First-principles data

| compound | space group | system | expt. | method | result |
|---|---|---|---|---|---|
| rocksalt scandium(III) nitride | Fm3̄m | [110] axis strained uniaxially by -2.4% | unstrained ScN (Fm-3m): volume 10.94 Å³/atom (diffraction) | DFT (PBEsol) | cell volume per atom 11 A^3/atom |
| α-quartz silicon(IV) oxide | P3₁21 | +3% biaxial (112̄0) strain at constant perpendicular cell length | unstrained SiO2 (P42/mnm): optical gap 8.75 eV (single crystal, 290 K, optical absorption threshold) | PBE+D3 | calculated minimum direct energy gap 5.621 eV |